First-principles data

crystal; space group; system; experiment; theory; remark; result
AlBi2Se4; R-3m; -; -; HISS; -; theoretical band gap 0.00 eV
Cs₂NbI₆; Fm-3m; (110) in-plane biaxial strain of +2.4%, no out-of-plane cell relaxation; -; PET-OMAD-S (machine-learned potential); -; "energy relative to the unstrained cell 3.394 meV/atom; mean in-plane stress, positive in tension 0.539 GPa"
Ag₃Te₆BrCl₂; P1; under 1.5 GPa pressure; -; HSE06; -; theoretical band gap 0.00 eV
Na₂LiSbSe₄; I-4; -; -; PBEsol; doubtful: it relaxed to a cell whose proportions differ from the given one's by over 8%; volume 26.6 Å³/atom
PbTi₂HfO₆; Fm-3m; under 8 GPa pressure; -; PBEsol; doubtful; net magnetic moment 0.10 μB/atom
TiAg2Al; P4/mmm; -; -; EAM (force field); doubtful: it relaxed to a cell whose proportions differ from the given one's by over 8%; volume 17.2 Å³/atom
ordered Zr₀.₅Ti₁.₅N; Imma; -; -; PBEsol; -; density of states within about 0.4 eV of the Fermi level 0.533 states/eV per atom
CeRuSbO; P4/nmm; at the lattice parameters of CeRuAsO; -; r2SCAN; -; bulk modulus 129 GPa
manganese disulphide; Fd-3m; -; MnS2 (Pa-3): volume = 18.76 Å³/atom (diffraction); r2SCAN; -; volume 18.6 Å³/atom
Sc5GaN6; C2/m; +3% biaxial strain in the (001) plane; -; PBEsol; doubtful: the gap is so narrow that the bands may be inverted; hole mass (harmonic mean over directions) 0.396 m_e
Ta₆Mo; I4/mmm; -3% (110) biaxial strain; -; r2SCAN; -; "lattice constant a 3.275 Å; lattice constant c 22.53 Å; density 16.27 g/cm³; mean distance to the nearest neighbour 2.744 Å; shortest distance from Mo to its first shell of neighbours 2.718 Å; longest distance from Mo to its first shell of neighbours 2.840 Å"
LaRuIrAsP; C222₁; -; -; LDA; -; density of states within about 0.4 eV of the Fermi level 0.526 states/eV per atom